tetragonal HfAgGa2 (P4/mmm, #123), ε_biax = -3% in the (001) plane by DFT (PBEsol) → mean density of states in a window of roughly ±0.2 eV centred on E_F 0.328 states/eV per atom, average Fermi velocity 7.045 10⁵ m/s
RhAl3 (P-6m2) by r2SCAN meta-GGA → mean density of states in a window of roughly ±0.2 eV centred on E_F 0.459 states/eV per atom, average Fermi velocity 5.434 10⁵ m/s
tetragonal perovskite SRO (I4/mcm, #140) by DFT-LDA → mean density of states in a window of roughly ±0.2 eV centred on E_F 0.806 states/eV per atom, spin polarization near the Fermi level -11.41 %, maximum atom-resolved spin moment 0.594 μ_B [measured: SrRuO3 (Pnma): ordered moment = 1.4 μB (for Ru, at a low temperature, by neutron diffraction, on a powder)]
trigonal HfTaMoC3 (P3m1, #156) by DFT (PBEsol) → mean density of states in a window of roughly ±0.2 eV centred on E_F 0.396 states/eV per atom
rhombohedral RuFe3Pb4 (R3, #146), same cell size and shape as RuFe3Sn4 by DFT (PBEsol) → mean density of states in a window of roughly ±0.2 eV centred on E_F 0.984 states/eV per atom, spin polarization near the Fermi level -61.12 %, maximum atom-resolved spin moment 1.738 μ_B
TiNbO4 (I-4m2) by RPBE → mean density of states in a window of roughly ±0.2 eV centred on E_F 0.543 states/eV per atom, spin polarization near the Fermi level 69.98 %, maximum atom-resolved spin moment 0.343 μ_B
orthorhombic Pb4C3Ge (Amm2, #38) by r2SCAN+rVV10 → mean density of states in a window of roughly ±0.2 eV centred on E_F 0.166 states/eV per atom
monoclinic Pt2Ni2GeSi3 (Pm, #6), ε_biax = -1% in the (100) plane by DFT (PBE) → mean density of states in a window of roughly ±0.2 eV centred on E_F 0.256 states/eV per atom, E_strain 2.260 meV atom⁻¹, mean in-plane stress σ_∥ (positive = tensile) -2.556 GPa
tetragonal NbW3 (P4/mmm, #123) by r2SCAN meta-GGA → mean density of states in a window of roughly ±0.2 eV centred on E_F 0.368 states/eV per atom, average Fermi velocity 8.106 10⁵ m/s
tetragonal HfNb2N3 (I4/mmm, #139) by r2SCAN meta-GGA → mean density of states in a window of roughly ±0.2 eV centred on E_F 0.276 states/eV per atom
cubic GeNiSi (F-43m, #216) by DFT-LDA → mean density of states in a window of roughly ±0.2 eV centred on E_F 0.342 states/eV per atom, average Fermi velocity 7.792 10⁵ m/s
tetragonal GeGa2Te4 (I-4m2, #119) by DFT (PBE) → mean density of states in a window of roughly ±0.2 eV centred on E_F 0.569 states/eV per atom
ScTiCN (R3m) by r2SCAN meta-GGA → mean density of states in a window of roughly ±0.2 eV centred on E_F 0.090 states/eV per atom
ZrSeTe, sheet, +1% uniaxial strain in its plane, at right angles to a shortest lattice vector by DFT-LDA → mean density of states in a window of roughly ±0.2 eV centred on E_F 0.275 states/eV per atom, E_strain 0.325 meV atom⁻¹, uniaxial membrane stress (negative in compression) 0.386 N/m
cubic Cs (cesium) (Im-3m, #229) by DFT (PBE) → mean density of states in a window of roughly ±0.2 eV centred on E_F 1.280 states/eV per atom, average Fermi velocity 5.447 10⁵ m/s, modulus of rigidity (Hill average) 0.62 GPa, Young's modulus E in the Hill approximation 1.70 GPa, C11 2.19 GPa, C12 1.87 GPa [measured: shear modulus = 0.66 GPa (bcc), Young's modulus = 1.69 GPa (bcc), C11 = 2.47 GPa (bcc, single crystal, 78 K), C12 = 2.06 GPa (cubic, single crystal, 78 K)]
TeMoO6, sheet by DFT (PBE) (remark: doubtful) → mean density of states in a window of roughly ±0.2 eV centred on E_F 0.194 states/eV per atom